With HSE06@PBE, we obtain for SnSeS (space group P1, triclinic) a calculated band gap of 1.40 eV. Measurements on SnSeS (alloy, P-3m1) find a band gap of 1.59 eV (nanostructure, diffuse reflectance).
Calculations on a sheet of MgZnCl4 (space group P2/m) (1 layer) with PBE+D3 yield a calculated band gap of 4.58 eV.
Calculations on a (11-20)-oriented surface of Cd2SeTe (space group P3m1, trigonal) (4.4 Å thin film) with HSE06@PBE yield a calculated band gap of 2.91 eV.
With r²SCAN, we obtain for a (11-20)-oriented surface of W2CSi (space group P-6m2, hexagonal) (10.4 Å thin film) a calculated band gap of 0.00 eV.
Calculations on a sheet of WMoO6 (space group Pmn21) (1 layer) with HSE06@PBE yield a calculated band gap of 2.87 eV.
With LDA, we obtain for a (001)-oriented surface of NaHg (space group Cmcm, orthorhombic) (8.0 Å thin film) a calculated band gap of 0.00 eV.
With HSE06@PBE, we obtain for Li2Sr2CTe (space group Pmn2_1, orthorhombic) a calculated band gap of 1.18 eV.
With HSE06@PBE, we obtain for the (11-20) surface of wurtzite ZnTe (space group P63mc) (8.5 Å film) a calculated band gap of 3.03 eV. In experiments on ZnTe (P63mc), the optical gap is 3.13 eV (nanostructure, 1.5 nm, (11-20) face, UV-Vis absorption).
Calculations on SiSn (space group P6_3/mmc, hexagonal) with HSE06@PBE yield a calculated band gap of 0.79 eV.
With GGA-PBEsol, we obtain for ScInO3 (space group R3c) a calculated band gap of 2.82 eV.
With rSCAN, we obtain for Mg4I5Br3 (space group Cm) a calculated band gap of 4.26 eV.
With GGA-PBEsol, we obtain for the (100) surface of Ag3Al (space group Pmmn) (9.2 Å film) a calculated band gap of 0.00 eV.
With HSE06@PBE, we obtain for ZrGeO4 (space group I41/a) a calculated band gap of 5.99 eV.
With HSE, we obtain for the (110) surface of zinc-blende BP (space group F-43m) (16.0 Å film) a calculated band gap of 1.20 eV. As measured, bulk BP (F-43m) has a band gap of 2.0 eV (298 K).
With GGA-PBEsol, we obtain for a (111)-oriented film of lanthanum dihydride (approximately 10 Å thick) a calculated band gap of 0.00 eV.
With PBE0@PBE, we obtain for a (010)-oriented surface of rubidium sulphide (space group Pnma, orthorhombic) (10.1 Å thin film) a calculated band gap of 3.14 eV.
With HSE06@PBE, we obtain for a (010)-oriented surface of HZO (space group Pmmn, orthorhombic) (7.1 Å thin film) a calculated band gap of 5.46 eV.
With PBEsol0, we obtain for BaSrNiWO6 (space group F-43m) a calculated band gap of 4.67 eV.
With LDA, we obtain for a (11-20)-oriented surface of sodium bismuth fluoride (space group R-3m, rhombohedral) (4.0 Å thin film) a calculated band gap of 4.42 eV.
Calculations on a 2D form of tetragonal LaOBiS2 (N = 2 layers) with HSE06@PBE yield a calculated band gap of 1.01 eV. As measured, bulk LaOBiS2 (layered BiS2-type, P4/nmm) has a band gap of 1.1 eV (ceramic, 300 K, ultraviolet photoemission).
With HSE06@PBE, we obtain for a (110)-oriented surface of 3C-silicon carbide (space group F-43m, cubic) (4.6-Å-thick slab passivated with hydrogen) a calculated band gap of 3.70 eV. In experiments on bulk SiC (3C, F-43m), the band gap is 2.36 eV (approximate).
Calculations on LiBiO3 (space group R-3c) with GGA-PBEsol yield a calculated band gap of 0.52 eV. When LiBiO3 (Pccn) is measured, the band gap is 1.63 eV.
Calculations on InGaAl4B2P8 (space group Pm, monoclinic) with HSE06@PBE yield a calculated band gap of 1.44 eV.
With GGA-PBEsol, we obtain for a (110)-oriented surface of HfSnS4 (space group Imma, orthorhombic) (5.1 Å thin film) a calculated band gap of 1.08 eV.
Calculations on a (100)-oriented surface of orthorhombic zinc silicon nitride (10.5 Å thin film) with GGA-PBEsol yield a calculated band gap of 2.07 eV.
With PBE0@PBE, we obtain for 2H β-gallium(II) selenide a calculated band gap of 2.30 eV. In the lab, it shows a band gap of 1.94 eV (photoconductivity onset).
Calculations on a sheet of 2H-WTe2 (space group P63/mmc) (3 layers) with GLLB-SC yield a calculated band gap of 1.36 eV. Experimentally, WTe2 (1T', 6-layer polytype) has a band gap of 0.06 eV (quantum spin Hall monolayer on bilayer graphene/6H-SiC, scanning tunneling spectroscopy).
Calculations on germanium(IV) nitride (space group I-43d, cubic) with PBE0@PBE yield a calculated band gap of 4.07 eV.
Calculations on lithium hydride (space group Fm-3m, cubic) with r²SCAN yield a calculated band gap of 3.63 eV.
Calculations on Nb2Cd3Sb4 (space group P-43m, cubic) with LDA yield a calculated band gap of 0.00 eV.
Calculations on a (11-20)-oriented surface of CaAl2Si2 (space group P-3m1, trigonal) (4.2 Å thin film) with GGA-PBE yield a calculated band gap of 0.74 eV. Measurements on bulk CaAl2Si2 (CaAl2Si2 type, P-3m1) find a band gap of 0 eV (a metal, no gap).
Calculations on a (11-20)-oriented surface of HfSiC2 (space group R3m, rhombohedral) (4.9 Å thin film) with LDA yield a calculated band gap of 0.00 eV.